With PBE+U, we obtain for LiVTe3O12 (space group P2) a theoretical lowest unoccupied minus highest occupied band energy on the Brillouin-zone sampling grid (can exceed the band gap, 0 if smaller than 0.1 eV) of 1.49 eV. With PBEsol, we obtain for Sr<sub>2</sub>ZnN<sub>2</sub> (space group I4/mmm) (+2% biaxial strain in the (100) plane, other dimensions held) a minimum optical phonon frequency ω<sub>min</sub> at the Γ point (imaginary modes negative) of 107.7 cm^-1. Calculations on Ti<sub>2</sub>S<sub>2</sub>SeTe (space group P3m1) with PBE+D3(BJ) yield a cell volume per atom of 20.6 Å^3/atom. Calculations on AgInSn (space group Cm) (-2% biaxial strain in the (010) plane) with PBE yield a mean density of states in a window of roughly ±0.2 eV centred on E<sub>F</sub> of 0.417 states/eV per atom and an average in-plane stress (σ<sub>xx</sub> + σ<sub>yy</sub>)/2 (tensile > 0) of -1.345 GPa. With PBEsol, we obtain for Hf<sub>3</sub>TiO<sub>8</sub> (space group Immm) (+1.5% uniaxial strain along [100]) a lattice constant a of 6.370 Å, a b of 6.690 Å, a lattice parameter c of 6.702 Å, a calculated density of 8.271 g/cm³, an average nearest-neighbor distance of 2.012 Å and a minimum first-shell distance around Ti of 1.982 Å. Calculations on GeBi<sub>2</sub>Sb<sub>2</sub>Te<sub>7</sub> (space group P3m1) (+2% biaxial strain in the (0001) plane) with rev-vdW-DF2 yield a cell volume per atom of 33.1 Å^3/atom. With SevenNet-0 (machine-learned potential), we obtain for praseodymium nitride (PrN) (space group Fm-3m) (+1% biaxial strain in the (001) plane) a minimum optical phonon frequency ω<sub>min</sub> at the Γ point (imaginary modes negative) of 148.9 cm^-1. With revTPSS, we obtain for GeSiO4 (space group Cc) (-1% biaxial strain in the (100) plane) a m<sub>e</sub>* of 0.55 m_e. With PET-OMat-S (machine-learned potential), we obtain for CdZnSi2O6 (space group R3) (+3% biaxial strain in the (0001) plane) a strain-induced change in total energy of 25.25 meV per atom and an average in-plane stress (σ<sub>xx</sub> + σ<sub>yy</sub>)/2 (tensile > 0) of 12.00 GPa. With PBE, we obtain for LaAgTa2O7 (space group I-4m2) a directionally averaged hole effective mass (harmonic mean) of 2.010 m_e. Calculations on La2ScLuO6 (space group Pm) (-1% uniaxial strain along [001]) with CHGNet 0.3.0 (machine-learned potential) yield a cell volume per atom of 14.7 Å^3/atom. Calculations on L10 NiFe (space group P4/mmm) (+0.5% uniaxial strain along [100]) with SevenNet-0 (machine-learned potential) yield a strain-induced change in total energy of 0.160 meV per atom and a σ (uniaxial, tension positive) of 0.897 GPa. As measured, Tl3AsSe3 (R3m) at ambient pressure has a volume of 28.50 Å³/atom (diffraction). Calculations on thallium arsenic selenide (Tl<sub>3</sub>AsSe<sub>3</sub>) (space group R3m) (at 2 GPa) with PBE yield a cell volume per atom of 28.5 Å^3/atom. In experiments on unstrained NiAl (Pm-3m), the Poisson's ratio is 0.313 (298 K). Calculations on nickel monoaluminide (NiAl) (space group P4/mmm) (on the lattice of TiAl) with EAM (force field) yield a C44 of 6.10 GPa and a Poisson's ratio (Hill) of 0.409. Calculations on rock-salt silver chloride (space group Fm-3m) (-3% biaxial strain in the (110) plane) with MACE-MPA-0 (machine-learned potential) yield a strain-induced change in total energy of 3.420 meV per atom and an average in-plane stress (σ<sub>xx</sub> + σ<sub>yy</sub>)/2 (tensile > 0) of -0.807 GPa. With PET-MAD-S 1.6 (machine-learned potential), we obtain for Ca2AlBiO6 (space group Fm-3m) (at 6 GPa) a cell volume per atom of 11.7 Å^3/atom. Calculations on lithium iron silicate (Li<sub>2</sub>FeSiO<sub>4</sub>) (space group Amm2) with PET-OMat-S (machine-learned potential) yield a Debye temperature (elastic) of 646.0 K. Calculations on Al3B4N7 (space group Cm) with rVV10 yield a cell volume per atom of 11.2 Å^3/atom. Calculations on MnCd<sub>4</sub>S<sub>5</sub> (space group P3m1) with PBE0 yield a theoretical VBM–CBM gap of 2.39 eV. With PBEsol, we obtain for TiSiC<sub>2</sub> (space group P3m1) (remark: doubtful: the k-points may have missed a band edge, or a crossing of bands) a m<sub>e</sub>* of 0.85 m_e. Calculations on AlB2N3 (space group Imm2) (+0.75% shear strain between [010] and [001]) with PBE yield a theoretical min. direct gap of 3.289 eV. With PW91, we obtain for HfTa<sub>2</sub>TiSi<sub>4</sub> (space group Pmmm) a theoretical VBM–CBM gap of 0.00 eV. With SCAN, we obtain for Sr<sub>2</sub>ZrHfO<sub>6</sub> (space group Pmm2) a theoretical min. direct gap of 4.390 eV. With WC, we obtain for TiMo2NbO8 (space group Cmm2) (on the lattice of TiV2NbO8) a theoretical VBM–CBM gap of 0.00 eV. Calculations on MgMnC2O6 (space group R-3) with r²SCAN+rVV10 (remark: doubtful: it includes the strain energy of another functional's geometry) yield an E<sub>form</sub> of -2.04 eV/atom. With PET-MAD-S 1.6 (machine-learned potential), we obtain for In2Ga4PAs5 (space group Pm) (remark: without LO-TO splitting) a highest optical phonon frequency at Γ of 342 cm^-1. Calculations on CrMoB8 (space group C2/m) with PBEsol yield a cell volume per atom of 7.9 Å^3/atom. Calculations on TiGeO<sub>4</sub> (space group Cmmm) (on the lattice of SnGeO4) with PBE yield a minimum optical phonon frequency ω<sub>min</sub> at the Γ point (imaginary modes negative) of -168.6 cm^-1. With PET-MAD-S 1.6 (machine-learned potential), we obtain for Ga<sub>3</sub>Al<sub>2</sub>Sb<sub>2</sub>As<sub>3</sub> (space group Imm2) a bulk elastic modulus of 59 GPa. Calculations on YScN2 (space group R-3m) with WC yield a theoretical VBM–CBM gap of 0.00 eV. With r2SCAN, we obtain for BaSnS<sub>2</sub> (space group P2<sub>1</sub>/c) a directionally averaged hole effective mass (harmonic mean) of 0.425 m_e. With MACE-MPA-0 (machine-learned potential), we obtain for Na<sub>3</sub>PS<sub>2</sub>Se<sub>2</sub> (space group Cc) (Cc order) (remark: doubtful: the cells may differ in a second way, such as a distortion that only some of them made, so their differences needn't come from the stated change) an energy relative to the Fmm2 ordering of -5.112 meV per atom.